Simulation summary

compound & symmetry & system & method & remark & result & lab value \\
\hline
monoclinic potassium tetrafluoroaurate(III) (KAuF$_{4}$) & Cc, no. 9 & - & r2SCAN & - & volume 21 Å³/atom & KAuF4 (I4/mcm): volume = 17.01 Å³/atom (diffraction) \\
cubic CrAc$_{2}$H$_{6}$ & Fm$\bar{3}$m, no. 225 & - & r2SCAN & - & volume 13 Å³/atom & - \\
ZrNiPb & F-43m & - & HSE06 & - & calculated band gap 0.4 eV & - \\
rhombohedral La$_{3}$Rb$_{2}$AsS$_{4}$ & R$\bar{3}$m, no. 166 & - & r²SCAN+rVV10 & - & density 4.35 g/cm³; energy above competing phases 2 meV/atom; cohesive energy 5.09 eV/atom & - \\
KNi2BeAs & I4/mmm & - & r²SCAN+rVV10 & - & largest atomic moment 0.24 μB; magnetisation 0.08 T; size of the spin polarisation at Fermi level 23 % & - \\
Sr2IrNbO6 & P21/m & - & r2SCAN & - & net moment 0.0 μB/atom & - \\
NaNbO3 & I-42d & - & r2SCAN & - & energy of formation -2.6 eV/atom & NaNbO3 (orthorhombic perovskite, Pbcm): formation enthalpy = -1299 kJ/mol, or -2.692 eV/atom (powder, 298 K, oxide melt solution calorimetry with thermochemical cycle) \\
hexagonal Pd$_{3}$LaGe$_{2}$ & P6/mmm, no. 191 & - & r2SCAN & - & net moment 0.0 μB/atom & - \\
hexagonal PbHgYb & P6$_{3}$/mmc, no. 194 & - & r2SCAN & - & volume 27 Å³/atom & - \\
rhombohedral MgRa$_{2}$TeO$_{6}$ & R$\bar{3}$m, no. 166 & - & HSE06 & - & calculated least direct gap 4.50 eV & - \\
triclinic manganese(III) oxide hydroxide (MnO(OH)) & P1, no. 1 & - & PBE+U & the magnetic order is undecided & net moment 1.0 μB/atom & - \\
Ti3Ni20Si6 & Fm-3m & - & r2SCAN & - & density 7.33 g/cm³; energy above competing phases 106 meV/atom; cohesive energy 5.08 eV/atom; states at Fermi level 0.29 per eV per atom & - \\
Ag3Zr2F14 & C2/m & - & PBE & - & energy of formation -2.5 eV/atom & - \\
monoclinic ThPdCsCl$_{7}$ & Pm, no. 6 & start: HSE06 & derived from G0W0@HSE06 & - & widening of HSE06's gap by G0W0 1.42 eV & - \\
tetragonal SnSrN$_{2}$ & I$\bar{4}$2d, no. 122 & - & PBE0 & - & energy of formation -0.3 eV/atom & - \\
CsRb2YF6 & R3 & - & r2SCAN & - & net moment 0.0 μB/atom & - \\
cubic NbTl$_{3}$Te$_{4}$ & I$\bar{4}$3m, no. 217 & - & G0W0@r²SCAN & - & calculated excess of the least direct gap over the band gap by G0W0, before the exciton 0.02 eV & - \\
Hf5Sn2S12 & C2/m & - & the learned potential PET-MAD, at its own relaxed structure and not DFT's & - & volume, as a learned potential alone relaxes it 25.08 Å³ per atom; formation energy, as a learned potential alone relaxes it -1.518 eV per atom; energy above rivals, as a learned potential alone relaxes it 14 meV per atom & - \\
orthorhombic VTiSi & Pnma, no. 62 & - & r2SCAN & - & energy of formation -0.7 eV/atom & - \\
orthorhombic PtBaTe$_{2}$ & Cmcm, no. 63 & - & HSE06 & - & volume 35 Å³/atom & - \\
lithium fluoride (LiF) & - & - & PBE & - & shear modulus 46 GPa; Young's modulus 113 GPa & shear modulus = 48.8 GPa, Young's modulus = 91 GPa \\
cubic V$_{2}$KF$_{6}$ & Fm$\bar{3}$m, no. 225 & - & r2SCAN & - & net moment 0.6 μB/atom & - \\
picotpaulite (Fe$_{2}$TlS$_{3}$) & - & - & r2SCAN & - & spin polarisation of a current along its best direction 0.0 %; largest altermagnetic splitting 0.00 eV; mean altermagnetic splitting 0.000 eV; lead of the best altermagnetic order over the best other -1.0 meV per magnetic atom & - \\
triclinic barium cobalt arsenate (BaCo$_{2}$(AsO$_{4}$)$_{2}$) & P$\bar{1}$, no. 2 & - & PBE & - & calculated least direct gap 0.23 eV & - \\
PaBO4 & I41/a & - & r²SCAN+rVV10 & - & volume 10 Å³/atom & - \\
tetragonal ZrMgSb & P4/nmm, no. 129 & - & PBE & - & energy of formation -0.6 eV/atom & - \\
orthorhombic TiBeCs$_{2}$S$_{4}$ & Fddd, no. 70 & - & PBE & - & energy of formation -1.4 eV/atom & - \\
monoclinic CrCsF$_{3}$ & C2/c, no. 15 & - & r²SCAN+U & - & largest atomic moment 3.04 μB; magnetisation 0.00 T; lead of parallel spins over the best other order -31.2 meV per magnetic atom & - \\
hexagonal KTl$_{2}$CO$_{3}$Cl & P6$_{3}$/mmc, no. 194 & - & r²SCAN+rVV10 & - & calculated band gap 3.1 eV & - \\
tetragonal NbCr$_{2}$O$_{6}$ & P4$_{2}$/mnm, no. 136 & - & r²SCAN+U & - & energy of formation -2.5 eV/atom & - \\
rhombohedral IrLaH$_{6}$ & R$\bar{3}$m, no. 166 & - & r2SCAN & - & volume 10 Å³/atom & - \\
monoclinic SnPtI$_{8}$ & C2, no. 5 & - & r²SCAN+rVV10 & - & density 5.88 g/cm³; energy above competing phases 49 meV/atom; cohesive energy 2.36 eV/atom & - \\